Cd3Ti2O7 (space group Cmc2_1, no. 36) was studied in r2SCAN+rVV10, where its density equals 6.52 g/cm³, its energy above competing phases equals 34 meV/atom and its cohesive energy equals 5.15 eV/atom. TlFeMo2O8 (space group P-3) was studied in r2SCAN+U, with HSE06's ε∞, where its static dielectric constant equals 12. YCu6In6 (space group Immm, no. 71) was studied in DFT-r2SCAN, where its product of λ and the phonons' mean square energy equals 45.2 meV² and its logarithmic mean energy of the phonons that couple in r2SCAN, with any correction for spin-orbit coupling equals 12.3 meV. Within DFT-r2SCAN, Mg7Pd2Ga2 (31-1) (space group C2/m, no. 12) is found to have a work function of 3.9 eV. Within Boltzmann equation in r2SCAN, Y3RuO7 (space group C2221) is found to have a share of the lattice thermal conductivity that is tunnelling between modes at 300 K by the Boltzmann equation in r2SCAN of 32.00 % and a mean width of the phonons, as a share of their frequency, at 300 K by the Boltzmann equation in r2SCAN of 6.40 %. Ag2CdSnSe2S2 (space group C2) was studied in DFT-HSE06, where its theoretical least direct gap equals 1.00 eV. Within r2SCAN+rVV10, In3GaTe4 (321) (space group I-42m, no. 121) is found to have a surface energy of 0.3 J/m². Within DFT-r2SCAN, Sc5GeSe5 (space group C2/m, no. 12) is found to have a theoretical band gap of 0.0 eV. Within DFT-r2SCAN, Sc2CoCuSn2 (space group P-4m2, no. 115) is found to have a shear modulus of 55 GPa and a Young's modulus of 137 GPa. Y4Ni3Al (space group Pmm2, no. 25) was studied in r2SCAN, for the best-conducting or the mean polarisation, where its energy of the lowest plasmon for the best-conducting or the mean polarisation equals 13.16 eV. Within Meep, on r2SCAN+rVV10, YPb3 (space group Pm-3m) is found to have a wire-grid extinction ratio at 365 nm of 26.5 dB and a wire-grid transmittance at 365 nm of 70 %. Within HSE06, intrinsic part, bands filled at 300 K, Ba3Ta4O12 (space group Im-3m, no. 229) is found to have a spin Hall conductivity in HSE06 of -60 ħ/e S/cm and a spin Hall conductivity in HSE06 with the spin along its own flow of 0 ħ/e S/cm. Within DFT-r2SCAN, Ti5Sn3O (space group P6_3/mcm, no. 193) is found to have a volume of 17 Å³ per atom. Within an index that was given by hand, Pr2Co2GaC (space group Immm, no. 71) (gap: HSE06) (remark: with an index that was given by hand) is found to have a mask's difference in best focus between two pitches of 13.0 nm, a thickness for an optical density of 3 at 193 nm of 53 nm, a contrast of the mask's dense lines of 92.3 %, a film's refractive index n at 193 nm of 1.05 and a film's extinction coefficient k at 193 nm of 2.12. Within DFT-r2SCAN, AgMgAlTe3 (space group Cm, no. 8) is found to have an electronic permittivity by r2SCAN of 6.59. Within DFT-r2SCAN, Sn4As3 (space group R-3m) is found to have a resistivity at 300 K of a square wire 8 nm wide in r2SCAN of 35.2 μΩ cm. Within r2SCAN+rVV10, SnO (tin monoxide) (space group Pca2_1, no. 29) is found to have a bulk modulus of 20 GPa. In experiments on SnO (P4/nmm), the bulk modulus is 35 GPa. wurtzite-derived Zn3WN4 was studied in HSE06 with spin-orbit coupling, where its share of the conduction edge's spins on one axis in HSE06 equals 84 %, its spin splitting at the conduction edge in HSE06 equals 0.000 meV, its band gap with spin-orbit coupling in HSE06 equals 3.87 eV, its spin splitting at the valence edge in HSE06 equals 0.000 meV, its linear coefficient of the valence edge's spin splitting in HSE06 equals 0.04 eV Å and its linear coefficient of the conduction edge's spin splitting in HSE06 equals 0.07 eV Å. As measured, it has a band gap of 4.0 eV (powder, diffuse reflectance). NaCrF4 (space group P21/c) was studied in r2SCAN+U, where its largest atomic moment equals 2.35 μB, its magnetisation equals 0.00 T and its lead of parallel spins over the best other order equals -3 meV per magnetic atom. Ca5Ge3 (space group I4/mcm, no. 140) (wavelength: 225, thickness: 10) was studied in DFT-r2SCAN (remark: only rough, in a semimetal), where its ratio of the second-greatest to the greatest of the three principal plasma energies equals 1. CaZn2N2 (space group P-3m1) was studied in r2SCAN, Reuss's bound at 300 K, where its Reuss bulk modulus at 300 K by r2SCAN equals 127.7 GPa. Within DFT-PBEsol, wurtzite magnesium sulfide is found to have a bulk modulus of 58 GPa. Experimentally, MgS (Fm-3m) has a bulk modulus of 78.9 GPa (powder, high-pressure equation of state). Within Boltzmann equation in the hybrid HSE06, ZnHfN2 (space group P3m1, no. 156) (temperature: 300) is found to have a mean lattice thermal conductivity at 300 K by the Boltzmann equation in HSE06 of 10.10 W/(m K), a lattice thermal conductivity in its worst direction at 300 K by the Boltzmann equation in HSE06 of 9.11 W/(m K), a ratio of the best direction's lattice thermal conductivity to the worst's at 300 K by the Boltzmann equation in HSE06 of 1.16, a mean width of the phonons, as a share of their frequency, at 300 K by the Boltzmann equation in HSE06 of 2.91 % and a share of the lattice thermal conductivity that is tunnelling between modes at 300 K by the Boltzmann equation in HSE06 of 2.04 %. Within DFT-r2SCAN, Fe7GaAl4 (10-14) (space group P-3m1, no. 164) is found to have a work function of 4.6 eV.